Simulation summary

Crystal; Symmetry; Case; Method; Calculated bandgap energy [eV]; experimental value
Cd2SSe; P3m1; -; PBE0@PBE; 2.3; -
PdPtAu2; P-6m2; 1:1 superlattice; LDA; 0.0; -
cubic strontium titanium trioxide; Pm-3m; -; r2SCANh; 3.0; band gap 3.2 eV (powder, photoelectrochemical photocurrent spectrum)
V4Ga2PN; P-6m2; 2:2 superlattice; PBEsol; 0.0; -